Calculated properties

Ge$_7$SbSi$_{16}$ (P$\bar{3}$m1, no. 164), far pair by HSE06 => calculated largest eigenvalue gap in the neighborhood of the Fermi level 0.572 eV, calculated energy separation between the highest filled and lowest empty states 0.000 eV
Ba$_3$Sn$_2$O$_7$ (Cmmm, no. 65), sulfur atom occupying an oxygen lattice site (S$_\text{O}$) (site 4 of 4), 1 in 14 by r2SCAN0 => calculated largest eigenvalue gap in the neighborhood of the Fermi level 3.943 eV, calculated energy separation between the highest filled and lowest empty states 3.943 eV
ZrSnS$_3$Se (C2/m, no. 12) by HSE06 => calculated largest eigenvalue gap in the neighborhood of the Fermi level 0.748 eV, calculated energy separation between the highest filled and lowest empty states 0.748 eV
inverse perovskite Sr$_3$GeO (Pnma, no. 62), sulfur atom occupying an oxygen lattice site (S$_\text{O}$), 1 in 8 by PBEsol0 => calculated largest eigenvalue gap in the neighborhood of the Fermi level 1.760 eV, calculated energy separation between the highest filled and lowest empty states 1.760 eV
rhombohedral BiAlO3 (R3c) by M08-HX => calculated largest eigenvalue gap in the neighborhood of the Fermi level 7.112 eV, calculated energy separation between the highest filled and lowest empty states 7.112 eV
wurtzite CdS (P63mc), Mo substituting for Cd, 1 in 18 by BEEF-vdW => calculated largest eigenvalue gap in the neighborhood of the Fermi level 1.502 eV, calculated energy separation between the highest filled and lowest empty states 0.000 eV; vs experimental value: undoped CdS (wurtzite, P63mc): band gap 2.41 eV (300 K)
KSrBr$_3$ (R$\bar{3}$, no. 148) by WC => calculated largest eigenvalue gap in the neighborhood of the Fermi level 4.527 eV, calculated energy separation between the highest filled and lowest empty states 4.527 eV
Ta2O5 (Cmcm) by HSE06 => calculated largest eigenvalue gap in the neighborhood of the Fermi level 4.670 eV, calculated energy separation between the highest filled and lowest empty states 4.670 eV; vs experimental value: Ta2O5 (phase not stated): band gap 3.9 eV
KP$_2$BiS$_6$ (P2$_1$, no. 4), neutral phosphorus-site vacancy (V$_\text{P}$) (site 2 of 2), 40-atom cell by mTASK => calculated largest eigenvalue gap in the neighborhood of the Fermi level 1.392 eV, calculated energy separation between the highest filled and lowest empty states 1.392 eV; vs experimental value: undoped KP2BiS6 (P21): band gap 2.3 eV (powder, 295 K, UV-vis diffuse reflectance)
Mg3V2O8 (Cmce) by HSE06 => calculated largest eigenvalue gap in the neighborhood of the Fermi level 5.102 eV, calculated energy separation between the highest filled and lowest empty states 5.102 eV; vs experimental value: optical gap 3.85 eV (fundamental absorption boundary, optical absorption)
Al$_2$O$_3$ (Pbcn, no. 60), zirconium atom occupying an aluminum lattice site (Zr$_\text{Al}$), 1 in 16 by AM05 => calculated largest eigenvalue gap in the neighborhood of the Fermi level 5.091 eV, calculated energy separation between the highest filled and lowest empty states 0.000 eV; vs experimental value: undoped Al2O3 (α, R-3c): band gap 8.8 eV (300 K)
beta-Y2Si2O7 (C2/m), Sn substituting for Si, 1 in 6 by DD-r2SCANH => calculated largest eigenvalue gap in the neighborhood of the Fermi level 7.930 eV, calculated energy separation between the highest filled and lowest empty states 7.930 eV
ZrPtSSe3 (Pm), neutral S-on-Pt antisite, 24-atom cell by GW (G₀W₀@HSE06) => calculated largest eigenvalue gap in the neighborhood of the Fermi level 1.218 eV, calculated energy separation between the highest filled and lowest empty states 1.218 eV
MgTiF6 (P-31c), Bi substituting for Ti, 1 in 6 by r2SCAN => calculated largest eigenvalue gap in the neighborhood of the Fermi level 2.362 eV, calculated energy separation between the highest filled and lowest empty states 0.676 eV
In$_7$GaP$_7$Sb (Cm, no. 8) by CAM-B3LYP => calculated largest eigenvalue gap in the neighborhood of the Fermi level 2.902 eV, calculated energy separation between the highest filled and lowest empty states 2.902 eV
akimotoite (MgSiO3) (R-3), C substituting for O, 1 in 42 by DSH => calculated largest eigenvalue gap in the neighborhood of the Fermi level 5.208 eV, calculated energy separation between the highest filled and lowest empty states 5.208 eV, net spin magnetization integrated over the cell 2 μ_B, largest local spin magnetic moment μ$_{spin}$ 0.807 μ_B; vs experimental value: undoped MgSiO3 (enstatite, Pbca): band gap 8.8 eV (300 K, normal-incidence specular reflectance)
Cd$_6$HgS$_3$Te$_4$ (R3m, no. 160) by HSE06 => calculated largest eigenvalue gap in the neighborhood of the Fermi level 0.468 eV, calculated energy separation between the highest filled and lowest empty states 0.468 eV
Rb2PdH4 (#139), potassium-on-rubidium substitution, substituted fraction x = 1/8 by HSE06 => calculated largest eigenvalue gap in the neighborhood of the Fermi level 3.841 eV, calculated energy separation between the highest filled and lowest empty states 3.841 eV
kesterite-type Cu2ZnGeS4 by SCAN+rVV10 => calculated largest eigenvalue gap in the neighborhood of the Fermi level 0.922 eV, calculated energy separation between the highest filled and lowest empty states 0.922 eV; vs experimental value: band gap 2.07 eV (300 K, optical transmission)
YAlGeO$_5$ (Pbam, no. 55) by r2SCAN0 => calculated largest eigenvalue gap in the neighborhood of the Fermi level 7.106 eV, calculated energy separation between the highest filled and lowest empty states 7.106 eV
In7NP3As3 (Imm2), Ti substituting for In (site 7 of 7), 1 in 14 by HSE06 (remark: doubtful: a hybrid seldom loses a moment, so this one has probably kept a false state from its start) => calculated largest eigenvalue gap in the neighborhood of the Fermi level 0.358 eV, calculated energy separation between the highest filled and lowest empty states 0.000 eV, net spin magnetization integrated over the cell 0.000 μ_B, largest local spin magnetic moment μ$_{spin}$ 0.000 μ_B
ilmenite NiTiO$_3$ (R$\bar{3}$, no. 148), yttrium atom occupying a titanium lattice site (Y$_\text{Ti}$), 1 in 8 by DD-RSH-CAM (remark: not the ground state) => calculated largest eigenvalue gap in the neighborhood of the Fermi level 4.277 eV, calculated energy separation between the highest filled and lowest empty states 0.000 eV, net spin magnetization integrated over the cell 15 μ_B, largest local spin magnetic moment μ$_{spin}$ 1.811 μ_B
Sc$_3$GaAl$_2$N$_6$ (P$\bar{3}$m1, no. 164) by M06-2X => calculated largest eigenvalue gap in the neighborhood of the Fermi level 4.956 eV, calculated energy separation between the highest filled and lowest empty states 4.956 eV
SrThBr$_6$, two-dimensional crystal by HSE06 => calculated largest eigenvalue gap in the neighborhood of the Fermi level 3.822 eV, calculated energy separation between the highest filled and lowest empty states 3.822 eV
SrSc$_2$O$_4$ (Cmcm, no. 63), neutral oxygen-site vacancy (V$_\text{O}$) (next to 4 Sc), 42-atom cell by DD-r2SCANH => calculated largest eigenvalue gap in the neighborhood of the Fermi level 2.983 eV, calculated energy separation between the highest filled and lowest empty states 2.054 eV
MgCd2Se3 (P1), N substituting for Se (site 1 of 6), 1 in 12 by HSE06 => calculated largest eigenvalue gap in the neighborhood of the Fermi level 1.873 eV, calculated energy separation between the highest filled and lowest empty states 0.000 eV
Ba2BiNbO6 (C2/m), Zn substituting for Bi, 1 in 4 by HSE06 => calculated largest eigenvalue gap in the neighborhood of the Fermi level 2.873 eV, calculated energy separation between the highest filled and lowest empty states 0.000 eV; vs experimental value: Ba2BiNbO6 (double perovskite, R-3): band gap 2.8 eV (film, 300 K, UV-vis-NIR absorption)
YSc7N8 (Fm-3m) by r2SCAN+SOC => calculated largest eigenvalue gap in the neighborhood of the Fermi level 0.328 eV, calculated energy separation between the highest filled and lowest empty states 0.328 eV
Ba2ThCu2S5 (C2/m), neutral S vacancy (site 3 of 3), 30-atom cell by HSE06 => calculated largest eigenvalue gap in the neighborhood of the Fermi level 1.095 eV, calculated energy separation between the highest filled and lowest empty states 1.095 eV; vs experimental value: undoped Ba2ThCu2S5 (C2/m): band gap 1.86 eV (single crystal, single-crystal optical measurement)
GaBP$_2$ (Pm, no. 6), neutral lithium at an interstitial site (Li$_\text{i}$), 24-atom cell by HSE06 => calculated largest eigenvalue gap in the neighborhood of the Fermi level 1.172 eV, calculated energy separation between the highest filled and lowest empty states 0.000 eV
SrBi$_2$S$_4$ (Cmcm, no. 63), arsenic atom occupying a sulfur lattice site (As$_\text{S}$) (next to 4 Bi), 4.17% As by vdW-DF2 (remark: doubtful) => calculated largest eigenvalue gap in the neighborhood of the Fermi level 0.513 eV
chalcopyrite ZnSiP2 (I-42d), Pb substituting for Si, 10% Pb by GW (G₀W₀@PBEsol) => calculated largest eigenvalue gap in the neighborhood of the Fermi level 1.836 eV, calculated energy separation between the highest filled and lowest empty states 1.836 eV; vs experimental value: ZnSiP2 (chalcopyrite, I-42d): band gap 2.1 eV (earlier experiments on single crystals)